Calculated properties

DFT-PBEsol predicts that ScInN2 (P4/mmm) (+1% uniaxial strain along [110]) has a strain energy per atom of 0.902 meV atom⁻¹ and a stress along the uniaxial loading direction (positive for tension) of 2.543 GPa. DFT-HSE06 gives an ultrathin sheet of MoS2 a conduction band minimum below the vacuum level of 4.21 eV. DFT-PBE predicts that HfNF (F-43m) (uniaxially strained by -1.2% along [111]) has a theoretical band gap of 3.84 eV. DFT-PBE gives Ba2TiSnO6 (P4/mmm) ((001) biaxial strain, ε = -3%) a half-trace of the in-plane stress tensor (compression negative) of -10.32 GPa. non-SCC DFTB (tight binding) gives w-BN ((0001) biaxial strain, ε = -1.2%) a lowest ω_opt(Γ) (< 0 if imaginary) of 464.6 cm⁻¹. As measured, MnB2 (P6/mmm) has a saturation moment per atom of 0.0833 μB (AlB2 type, bulk magnetic measurements). DFT (LDA) gives MnB2 (P6/mmm) (remark: not the ground state) a net magnetic moment μ of 0.58 Bohr magnetons per atom. SCAN gives Y2Sc2AlN5 (C2/m) (remark: doubtful: it includes the strain energy of another functional's geometry) an E_f of -1.83 eV/atom. DFT (LDA) gives Co2Pd2SiGe (P3m1) (uniaxially strained by -1.5% along [0001]) a theoretical band gap of 0.00 eV. DFT-PBEsol predicts that a sheet of BiSbS3 has a theoretical smallest valence-to-conduction band gap at the same k-point of 1.175 eV. When VO2 (P21/c) is measured, the density is 4.65 g/cm³ (monoclinic, X-ray density) and a = 5.739, b = 4.526, c = 5.38 Å (monoclinic M1, single crystal, 100 K, synchrotron single-crystal XRD, on the paper's own axes). DFT-PBE predicts that VO2 (P2_1/c) has a theoretical density of 4.862 g/cm^3, a mean distance to the closest neighbouring atom of 1.943 angstrom, a unit-cell edge length a of 4.799 angstrom, a cell length b of 4.836 angstrom, a unit-cell parameter c of 4.982 angstrom and an angle β between the conventional lattice vectors a and c of 101.5 deg. MACE-MPA-0 (machine-learned potential) gives Cu4Mn (R-3m) (at 4.5 GPa) a cell volume per atom of 11.9 Å³/atom. Experimentally, CoFe (Pm-3m) has a = 2.86 Å (wairauite) and a density of 8.2 g/cm³ (wairauite). DFT-PBE predicts that CsCl-type CoFe has a unit-cell edge length a of 2.842 angstrom, a theoretical density of 8.300 g/cm^3 and a mean distance to the closest neighbouring atom of 2.462 angstrom. DFT-PBE gives InGaAlN3 (Cm) (uniaxially strained by +2.4% along [100]) a longest center-to-vertex distance in the Al coordination polyhedron of 1.950 angstrom and a ⟨ε_⊥⟩ of -0.648 %. DFT-PBEsol predicts that Al3Ta3N8 (Pm) ((001) biaxial strain, ε = -1.5%) has a unit-cell edge length a of 7.775 angstrom, a cell length b of 3.254 angstrom, a unit-cell parameter c of 8.080 angstrom, a theoretical density of 6.680 g/cm^3, a mean distance to the closest neighbouring atom of 1.893 angstrom and a minimum first-shell coordination distance d_min of N of 1.840 angstrom. DFT-PBE gives VMoN2 (P-6m2) (with the lattice vectors of TiMoN2) a theoretical band gap of 0.00 eV. Experiment gives K2NiF4 (I4/mmm) a volume of 15.06 Å³/atom (diffraction). MACE-MPA-0 (machine-learned potential) predicts that K2NiF4 (I4/mmm) (remark: not the ground state) has a cell volume per atom of 15.8 Å³/atom. DFT-PBEsol predicts that NaAgGa8 (C2/m) (remark: doubtful) has a density of states within about 0.2 eV of the Fermi energy of 0.268 states/eV per atom. PET-OMAD-S (machine-learned potential) gives HfZrO4 (P-4m2) a cell volume per atom of 11.0 Å³/atom. DFT-r2SCAN predicts that Fe4Co5Ni (P4/mmm) (uniaxially strained by +3% along [100]) has a cell volume per atom of 11.4 Å³/atom. PET-OMAD-S (machine-learned potential) gives NbMoN2 (P-3m1) an incompressibility of 330 GPa. DFT-r2SCAN gives β′-AuZn a density of states within about 0.2 eV of the Fermi energy of 0.226 states/eV per atom. DFT (LDA) predicts that an ultrathin sheet of HfSSe has a lowest ω_opt(Γ) (< 0 if imaginary) of 108.0 cm⁻¹. In the lab, NaCl (Fm-3m) shows an electronic permittivity of 2.33 (square of refractive index) and a refractive index of 1.5443 (halite, at 589 nm, 291 K). PBE+D3 predicts that rock-salt NaCl (Fm-3m) has an average high-frequency dielectric constant of 2.502, a long-wavelength index of refraction (isotropic average) of 1.582 and a refractive index difference n_e − n_o of 0.000. PBE+D3(BJ) gives Ti3MoS7Se (P3m1) (uniaxially strained by +3.6% along [11-20]) a theoretical band gap of 0.00 eV. DFT-PBEsol gives Mg7PbSe6Te2 (Amm2) a theoretical density of 3.928 g/cm^3, a mean distance to the closest neighbouring atom of 2.616 angstrom, a unit-cell edge length a of 4.331 angstrom, a cell length b of 17.45 angstrom, a unit-cell parameter c of 12.37 angstrom and an average Pb-site bond length (4 nearest neighbors) of 2.919 angstrom. RPBE gives NiCu (Amm2) a theoretical band gap of 0.00 eV. GLLB-SC predicts that BeBr2 (Ibam) (-2.4% uniaxial strain along [001]) has a theoretical band gap of 8.66 eV. WC predicts that Bi3Sb (Cm) (uniaxially strained by +0.75% along [100]) (remark: doubtful) has a density of states within about 0.2 eV of the Fermi energy of 0.098 states/eV per atom. CHGNet 0.3.0 (machine-learned potential) gives W2MoO9 (P-3m1) (uniaxially strained by -1.6% along [0001]) a cell volume per atom of 14.3 Å³/atom. DFT-PBEsol gives ZrGeSi2O8 (C2/m) an E_f of -2.59 eV/atom. DFT-r2SCAN gives Ta2AsP (Imm2) an E_f of -0.82 eV/atom. As measured, unstrained GaAs (F-43m) has a volume of 22.59 Å³/atom (diffraction). DFT-PBE gives zinc-blende GaAs (F-43m) ((110) biaxial strain, ε = -1.5%) a cell volume per atom of 23.2 Å³/atom.